DFT results

DFT (r2SCAN) run on tetragonal Fe2B (space group I4/mcm) finished: V/N = 9 Å³/atom; vs experiment: volume 9.24 Å³/atom (diffraction)
DFT (r2SCAN) run on Rb3Ga2As2 (space group Immm) finished: modulus of rigidity = 10.1 GPa, Young modulus = 27 GPa
DFT (r2SCAN) run on Mn2FeSbO6 (space group Pc) finished: V/N = 11 Å³/atom
r2SCAN+rVV10 run on BaGa2Te2Se2 (space group Cccm) finished: B_0 = 29 GPa
QSGW with the vertex run on CaGeN2 (space group I-42d) finished: quasiparticle band gap from QSGW including vertex corrections = 4.69 eV, E_g^dir (QSGW + vertex) = 4.69 eV
hybrid DFT (HSE06) run on Hf15SiO32 (space group P1) finished: computed bandgap = 5.8 eV
G₀W₀@HSE06 run on ordered ZnSiAs0.5P1.5 (space group C2) finished: lowest direct HSE06+G0W0 bandgap = 2.19 eV, E_g^dir − E_g (HSE06+G0W0) = 0.00 eV
r2SCAN+rVV10 run on K2S2 (space group P-62m) finished: formation energy = -1.1 eV/atom; vs experiment: formation enthalpy -432.2 kJ/mol (298 K)
DFT (r2SCAN) run on NaCuSe2 (101) (space group Pnnm) (remark: may be polar) finished: surface energy = 0.3 J/m2
AFQMC on cohesion (with the RPA's size correction) run on SrH2Cl4 (space group Fddd) finished: atomisation energy per atom calculated with AFQMC = 3.19 eV/atom, correlation fraction of the cohesive energy (E_coh^corr/E_coh) = 31 %
DFT (r2SCAN) run on CaRh3B2 (space group P6/mmm), (11-21) surface finished: surface energy = 1.9 J/m2
DD-r2SCANH with spin-orbit coupling run on cubic BaSnO3 finished: computed bandgap = 3.5 eV; vs experiment: band gap 2.99 eV (cubic perovskite, single crystal, 300 K, optical absorption)
PBEsol+DMFT at 600 K with a fixed double counting run on Hf2Co (space group I4/mcm) finished: magnetic-ion share of the DMFT DOS at the gap edge where that share is smaller (0 if gapless or if a wide band sets the gap) = 0.00 %, mean long-time local moment on cobalt in dynamical mean-field theory = 0.15 μB
diffusion Monte Carlo on cohesion (with LDA's fixed nodes) run on HAsO3 (space group P-1) finished: DMC cohesive energy = 3.93 eV/atom
r2SCAN+U run on TlNiP3O9 (space group R3) finished: B_0 = 45 GPa
r2SCAN+U run on PdCr2O6 (space group Pnnm) finished: B_0 = 169 GPa